[r2SCAN meta-GGA] orthorhombic Ni5Rb2Se5 (Immm): density = 5.35 g/cm³, energy above competing phases = 55 meV/atom, cohesive energy = 3.69 eV/atom, states at Fermi level = 0.66 per eV per atom
[r2SCAN+rVV10] monoclinic NbOCl2 (P21/c), gap: HSE06, wavelength: 589, thickness: 500: calculated Kane energy of the transition across the least direct gap = 0.00 eV
[r2SCAN+rVV10] orthorhombic NiNa2Br4 (Cmmm): magnetic moment = 0.00 μB per atom
[DFT (PBE)] cubic PdCo3H (Pm-3m): density = 9.40 g/cm³, energy above competing phases = 105 meV/atom, cohesive energy = 4.14 eV/atom, states at Fermi level = 0.86 per eV per atom
[an independent-particle absorption spectrum (r2SCAN, shifted to HSE06's gap)] Ca2CdAsP (Cmc21), gap: HSE06, wavelength: 589, thickness: 500: calculated height of the onset of absorption above the band gap = 0.20 eV, spread of the onset of absorption between polarisations = 0.18 eV, absorption coefficient at 589 nm = 1.91 per μm, limiting solar efficiency of a film 500 nm thick = 20.8 %
[r2SCAN+rVV10] TlRe3Te4Cl2 (I-4m2): formation energy = -0.42 eV per atom
[HSE06 hybrid DFT] CdPtSn2O6 (Cmmm): calculated band gap = 0.22 eV
[r2SCAN meta-GGA] monoclinic CuAgRbF6 (C2/c): density = 4.46 g/cm³, energy above competing phases = 5 meV/atom, cohesive energy = 3.33 eV/atom
[r2SCAN meta-GGA] orthorhombic CuRbO2 (Cmcm): density = 3.87 g/cm³, energy above competing phases = -95 meV/atom, cohesive energy = 3.72 eV/atom
[r2SCAN meta-GGA] tetragonal AgTlF4 (I4/mcm): magnetic moment = 0.00 μB per atom
[r2SCAN+U] orthorhombic Fe2CaO4 (Pna21): volume = 15.2 Å³ per atom
[r2SCAN meta-GGA] trigonal Fe2YS2 (P-3m1): formation energy = -0.93 eV per atom
[r2SCAN meta-GGA] tetragonal BeMg5Sb2N2 (P4/mmm): density = 4.27 g/cm³, energy above competing phases = 171 meV/atom, cohesive energy = 3.34 eV/atom
[DFT (PBE)] monoclinic NbRbCl6 (C2/c): formation energy = -1.54 eV per atom
[r2SCANh] tetragonal InCsSe2 (I4/mcm): magnetic moment = 0.00 μB per atom
[r2SCAN meta-GGA] orthorhombic HfCuNaS3 (Cmcm): volume = 19.2 Å³ per atom
[DFT (PBE)] orthorhombic Ni5SrSb3 (Cmcm), compare: mixture: volume in PBE = 18.27 Å³ per atom, formation energy in PBE = -0.350 eV per atom
[r2SCAN meta-GGA] orthorhombic RhF7 (Imm2): formation energy = -1.06 eV per atom
[r2SCAN meta-GGA] monoclinic Pt2PdBa2B2 (C2/m): density = 10.07 g/cm³, energy above competing phases = 94 meV/atom, cohesive energy = 5.17 eV/atom, states at Fermi level = 0.40 per eV per atom
[r2SCAN meta-GGA] NaLaMg7As6 (R3): volume = 23.2 Å³ per atom
[r2SCAN+rVV10] tetragonal GaLiS2 (I-42d): volume = 19.7 Å³ per atom; vs expt.: GaLiS2 (Pna21): volume = 19.90 Å³/atom (diffraction)
[r2SCAN+rVV10] tetragonal PdBaCl4 (P42/mmc): calculated band gap = 1.44 eV
[r2SCAN meta-GGA] orthorhombic Ti2NaKO5 (Cmme): volume = 14.4 Å³ per atom
[r2SCAN meta-GGA] tetragonal AuAgTi6 (P4/mmm), no spin: shear modulus = 10 GPa, Young's modulus = 30 GPa
[DFT (PBE)] B1 ScSb: calculated band gap = 0.00 eV
[DFT (PBE)] La2Lu2Hf3O12 (P-1): volume = 14.0 Å³ per atom
[r2SCAN meta-GGA] dyscrasite (Ag3Sb) (Pmm2): magnetic moment = 0.00 μB per atom
[r2SCAN meta-GGA] AlHfO2N (C2/m): volume = 11.7 Å³ per atom
[r2SCAN+rVV10] monoclinic ordered Cs0.5Na0.5PS3 (C2): volume = 26.4 Å³ per atom
[r2SCAN meta-GGA] Ca2Os2Al2B (I4/mmm): formation energy = -0.39 eV per atom
[r2SCAN meta-GGA] rhombohedral Zr6H7 (R3m): density = 5.66 g/cm³, energy above competing phases = 113 meV/atom, cohesive energy = 4.29 eV/atom
[r2SCAN+rVV10] rhombohedral ScOCl (R-3m): calculated least direct gap = 4.71 eV